| compound | space group | case | functional | result | lab value |
|---|---|---|---|---|---|
| HfV2O7 | Pa-3 | - | r2SCAN+U | modulus of elasticity in shear 34 GPa; Young modulus 89 GPa | HfV2O7 (Pa-3): Young's modulus = 73 GPa (film, nanoindentation) |
| CsAu2 | Immm | (114) surface | r2SCAN+rVV10 | surface energy 0.5 J/m2 | - |
| K3Cu5Se5 | Cmcm | - | r2SCAN+rVV10 | computed bandgap energy 0.0 eV | - |
| KNbO2 | P6_3/mmc | - | r²SCAN | computed Kane parameter Ep for the transition across the lowest direct bandgap 3.01 eV | - |